DFT results

Within r2SCAN+SOC, MoTa2N3 (No. 190) is found to have a theoretical band gap of 0.0 eV.
Within PBEsol, NbFr2SeCl5 (No. 107) (under uniaxial strain of +3% in the [001] direction) is found to have a volume of 32 A^3/atom.
Within HSE06, calcium indate (No. 63) is found to have a wavenumber of the lowest-lying optical phonon at the Brillouin zone centre (negative if imaginary) of 52.81 cm^-1.
As measured, BaRuO3 (R-3m) has a = 5.75, c = 21.6 Å (9R, ceramic). 9R-BaRuO3 (R-3m) was studied in r2SCAN, where its length of lattice vector a equals 5.752 angstrom, its c-axis length equals 21.55 angstrom, its mass per unit volume equals 6.934 g/cm^3, its avg. NN distance r_NN equals 2.166 angstrom, its distance from ruthenium to the closest atom in its first coordination shell equals 1.976 angstrom and its largest Ru–ligand distance in the first coordination shell equals 2.002 angstrom.
Ni2Rb3CsO4 (No. 38) was studied in PET-OMat-S (machine-learned potential), where its volume equals 25 A^3/atom.
Within PET-OMAD-S (machine-learned potential), AlTi2YC (No. 123) is found to have a Debye temperature Θ_D from the average sound velocity of 551.1 K.
CaNiZn4 (P-6m2) (on the lattice of CaNiCu4) was studied in optPBE-vdW, where its average DOS within approximately ±0.2 eV of the Fermi level equals 0.492 states/eV per atom.
SnPbTe2 (No. 160) (under uniaxial strain of -1.2% in the [1-100] direction) was studied in HISS, where its theoretical band gap equals 0.6 eV.
Measurements on AgAlSe2 (I-42d) find a volume of 23.83 Å³/atom (diffraction). Within MACE-MPA-0 (machine-learned potential), silver aluminum selenide (No. 84) is found to have a volume of 32 A^3/atom.
Al2GaFe3 (No. 123) was studied in HSE06 (remark: doubtful: it relaxed to a cell whose proportions differ from the given one's by over 8%), where its average DOS within approximately ±0.2 eV of the Fermi level equals 0.257 states/eV per atom, its near-E_F spin polarization equals -27.48 %, its stiffness matrix element C11 equals 93.99 GPa, its stiffness matrix element C12 equals 120.4 GPa, its stiffness matrix element C13 equals 77.05 GPa and its stiffness matrix element C33 equals 261.0 GPa.
AlInPSb (No. 26) was studied in PET-OMat-S (machine-learned potential), where its enthalpy of formation equals -0.2 eV atom⁻¹.
Within PBEsol, NiCu2SiS4 (No. 121) (remark: not the ground state) is found to have a transverse wave speed c_T in a polycrystalline solid of 2.659 km/s and a Debye temperature Θ_D from the average sound velocity of 349.0 K.
Within PBEsol, TiBaAs2 (No. 194) is found to have an incompressibility of 68 GPa.
Within vdW-DF-cx, ZnRh2Sc3 (No. 123) is found to have an average DOS within approximately ±0.2 eV of the Fermi level of 0.479 states/eV per atom.
Within r2SCAN, Al3N2Sb (P3m1) (on the lattice of Al3N2As) is found to have an average DOS within approximately ±0.2 eV of the Fermi level of 0.361 states/eV per atom.
Within r2SCAN, IrNaCs2Cl6 (No. 164) is found to have a wavenumber of the lowest-lying optical phonon at the Brillouin zone centre (negative if imaginary) of 43.15 cm^-1, a mean clamped-ion dielectric constant of 2.804, an orientationally averaged refractive index in the long-wavelength limit of 1.675 and a refractive index difference n_e − n_o of -0.038.